formula	symmetry	case	functional	remark	result	observed
CuAu-ordered Ga2SbAs	P-4m2	-	r²SCAN0	-	theoretical band gap 1.2 eV	GaAs0.5Sb0.5 (alloy, F-43m): band gap 0.81 eV
CoAl3	P4/mmm	+1.2% uniaxial strain along [100]	DFT-PBE	-	DOS within ~0.2 eV of EF 0.472 states/eV per atom; avg. Fermi velocity vF 5.621 10⁵ m/s; strain energy per atom 1.214 meV atom⁻¹; uniaxial tensile stress (negative in compression) 2.023 GPa	-
alpha-Ga2O3	R-3c	-	PBE0@PBE	-	theoretical direct gap Eg,dir 4.885 eV	smallest direct gap 5.3 eV (α (corundum))
HfN3Nb2	I4/mmm	-	DFT-PBE	-	crystallographic density Dx 10.06 g/cm³; mean nearest-neighbor separation 2.188 Å; lattice parameter a 3.149 Å; lattice parameter c 13.53 Å; average distance from the Nb site to its 6 nearest neighbors 2.256 Å	-
AlBi2O6Ti	R-3	+2.4% biaxial strain parallel to (0001), zero out-of-plane strain	DFT (LDA)	-	DOS within ~0.2 eV of EF 0.290 states/eV per atom	-
WO2Cl2	Pmc21	-	rev-vdW-DF2	-	lattice parameter a 8.002 Å; length of lattice vector b 3.870 Å; lattice parameter c 7.664 Å; crystallographic density Dx 4.012 g/cm³; mean nearest-neighbor separation 1.997 Å; minimum first-shell coordination distance d_min of W 1.785 Å	WO2Cl2 (phase not stated): density 4.67 g/cm³
BiLi2O6V	P4/m	using the Li2BiNbO6 cell parameters	DFT-r2SCAN	-	mean nearest-neighbor separation 2.032 Å; average distance from the V site to its 6 nearest neighbors 1.923 Å	-
ordered Ga0.5Al0.5Sb	Cm	-	DFT-PBE	-	effective mass of electrons 0.05 m0	-
potassium hexabromoselenate (K2SeBr6)	Fm-3m	-	r²SCAN+D3(BJ)	doubtful	reciprocal of the direction-averaged inverse hole effective mass 0.894 m0	-
SeTeW	P-6m2	under biaxial strain of +1.5% in the (0001) plane	PBE+D3(BJ)	-	mean atomic volume 22 Å³/atom	-
ordered Na0.5Li0.5S	P6_3/mmc	-	SCAN	doubtful: it includes the strain energy of another functional's geometry	formation energy from the elements -1.1 eV atom⁻¹	-
BRbSe3	P2_1/c	-	DFT-PBE	-	mean atomic volume 29 Å³/atom	volume 26.77 Å³/atom (diffraction)
bismuth antimonate (BiSbO4)	P-4m2	-	LAK	-	DOS within ~0.2 eV of EF 0.149 states/eV per atom	-
MoS4Sn	P-6m2	-	DFT (LDA)	doubtful: it includes the strain energy of another functional's geometry	formation energy from the elements -0.5 eV atom⁻¹	-
trinickel boride (Ni3B)	Pnma	uniaxial strain ε = -2.4% along [010]	DFT-r2SCAN	-	lattice parameter a 5.211 Å; length of lattice vector b 6.399 Å; lattice parameter c 4.364 Å; crystallographic density Dx 8.530 g/cm³; mean nearest-neighbor separation 2.014 Å; minimum first-shell coordination distance d_min of B 2.013 Å	Ni3B (Pnma): a = 5.222, b = 6.617, c = 4.392 Å (polycrystal, 293 K, Guinier powder X-ray diffraction, on the paper's own axes); unstrained Ni3B (orthorhombic, Pnma): density 8.2 g/cm³ (theoretical density from lattice)
As2B5Sb3	Imm2	-	DFT-r2SCAN	-	crystallographic density Dx 5.792 g/cm³; mean nearest-neighbor separation 2.142 Å; lattice parameter a 3.588 Å; length of lattice vector b 17.98 Å; lattice parameter c 5.060 Å; average distance from the Sb site to its 4 nearest neighbors 2.252 Å	-
In3P2Sb	P3m1	under biaxial strain of -1% in the (0001) plane	DFT (LDA)	-	mean atomic volume 27 Å³/atom	-
hexagonal H3O3Pr	-	-	DFT-r2SCAN	-	net spin moment 0.3 μB/atom	-
magnesium bromide (MgBr2)	-	2D form	PW91	-	ionisation energy 7.5 eV	-
InMn3Zn2	P4/mmm	-	DFT-PBE	-	mean atomic volume 15 Å³/atom	-
4H-zinc sulphide	-	under biaxial strain of +0.8% in the (0001) plane	DFT-PBEsol	-	lattice parameter a 3.817 Å; lattice parameter c 12.33 Å; crystallographic density Dx 4.160 g/cm³; mean nearest-neighbor separation 2.325 Å; minimum first-shell coordination distance d_min of S 2.322 Å; d_max from S to its first coordination shell 2.331 Å	unstrained ZnS (4H, P63mc): a = 3.81, c = 12.46 Å; unstrained ZnS (wurtzite, P63mc): density 4.03 g/cm³
Bi2Sb2Se3STe2	Cm	-	PBE+D3(BJ)	-	effective mass of electrons 0.13 m0	-
CNZr2	P4/mmm	-	DFT-PBE	-	C13 107.0 GPa; C33 497.6 GPa; C44 160.1 GPa; isotropically averaged Drude plasma energy 5.988 eV; unscreened plasma energy in the basal plane 5.851 eV; Drude plasma frequency for light polarized along c 6.254 eV	-
KLiSe	P4/nmm	-	PBE+D4	-	static dielectric constant ε0 8	-
anatase-type stannic oxide	-	using the ZrO2 cell parameters	DFT-PBEsol	-	static dielectric constant ε0 10	unstrained SnO2 (cassiterite, P42/mnm): static permittivity 14 (natural mineral grains)
ordered Cd0.5Hg0.5Te	P-6m2	-	DFT (LDA)	doubtful: it relaxed to a cell whose proportions differ from the given one's by over 8%	DOS within ~0.2 eV of EF 0.275 states/eV per atom; avg. Fermi velocity vF 4.052 10⁵ m/s	-
La2LiNaSe4	P4/mmm	-	DFT-PBE	-	crystallographic density Dx 4.708 g/cm³; mean nearest-neighbor separation 2.930 Å; lattice parameter a 6.126 Å; lattice parameter c 5.860 Å; average distance from the La site to its 6 nearest neighbors 3.019 Å	-
TaSiC2	P3m1	+2% biaxial strain in the (0001) plane	PET-OMat-S (machine-learned potential)	-	mean atomic volume 13 Å³/atom	-
CoRh	P-6m2	-	DFT-PBE	-	DOS within ~0.2 eV of EF 1.133 states/eV per atom; avg. Fermi velocity vF 3.521 10⁵ m/s; near-EF spin polarization -21.34 %; max. atomic spin moment ms 1.930 μ_B	-
Mo2P5Re2Ta	Amm2	P = 7.5 GPa	DFT-PBE	-	DOS within ~0.2 eV of EF 0.496 states/eV per atom	-
AlCd3	P-6m2	using the In3Al cell parameters	DFT-PBE	doubtful	DOS within ~0.2 eV of EF 0.381 states/eV per atom; avg. Fermi velocity vF 11.23 10⁵ m/s	-
K2O6SbTa	Fm-3m	-	MACE-MPA-0 (machine-learned potential)	-	bulk modulus 151 GPa	-